La2Mn2O3Se2 (I4/mmm) by PBE -> cell volume per atom 18.1 Å^3/atom
NaClF2 (P3121) by r2SCAN -> crystallographic density Dx 2.48 g/cc, signed distance to the hull of all other phases (positive above) 3 meV atom⁻¹, cohesive energy Ec 2.77 eV per atom
SbSeI (Pnma) by r2SCAN -> cell volume per atom 36.1 Å^3/atom [observed: volume 31.15 Å³/atom (diffraction)]
LiYCu2P2 (P-3m1) by r2SCAN -> formation energy per atom -0.91 eV per atom
VSO3 (Pnma) by PBE -> magnetization M 0.00 μ_B/atom
W2Mo3Te6Cl6 (Cm) by r2SCAN+rVV10 -> crystallographic density Dx 6.36 g/cc, signed distance to the hull of all other phases (positive above) 19 meV atom⁻¹, cohesive energy Ec 4.06 eV per atom
RbK3S2 (Pn-3m) by r2SCAN+rVV10 -> cell volume per atom 34.6 Å^3/atom
CsAuCl2F (I4/mmm) by PBE -> magnetization M 0.00 μ_B/atom
TlGaS2 (I4/mcm) by r2SCAN+rVV10 -> gravimetric O2 uptake in the first step 16.6 %
pyrite-type OsS2 (Pa-3) by PBE -> crystallographic density Dx 9.31 g/cc, signed distance to the hull of all other phases (positive above) -370 meV atom⁻¹, cohesive energy Ec 5.21 eV per atom, electronic density of states at the Fermi level N(EF) 0.03 per eV per atom [observed: density 9.52 g/cm³ (erlichmanite, pyrite type), cohesive energy 5.19 eV per atom]
HeAlF3 (Pm-3m) by DD-r2SCANH -> theoretical E_gap 16.06 eV
SnGe2O6 (P42/mnm) by PBEsol -> formation energy per atom -1.71 eV per atom
corundum-type V2O3 by r2SCAN -> formation energy per atom -2.65 eV per atom [observed: formation enthalpy -1218.8 kJ/mol (hexagonal, 298 K)]
Li3P7 (R3m) by PBEsol, harmonic -> PBEsol frequency of the lowest zone-center optical mode (imaginary given as negative) 77 cm^-1, highest Γ-point phonon frequency without LO-TO splitting (PBEsol) 471 cm^-1, lowest phonon frequency at cell-doubling q-points (PBEsol, negative if imaginary) -35 cm^-1, most negative phonon frequency (PBEsol, 0 if no imaginary modes) -35 cm^-1, highest phonon frequency calculated with PBEsol 476 cm^-1
SrV2O6 (C2/m) by HSE06 -> theoretical minimum direct energy gap 4.57 eV
Ce2RhPt4Si3 (P4/nmm) by r2SCAN -> cell volume per atom 17.8 Å^3/atom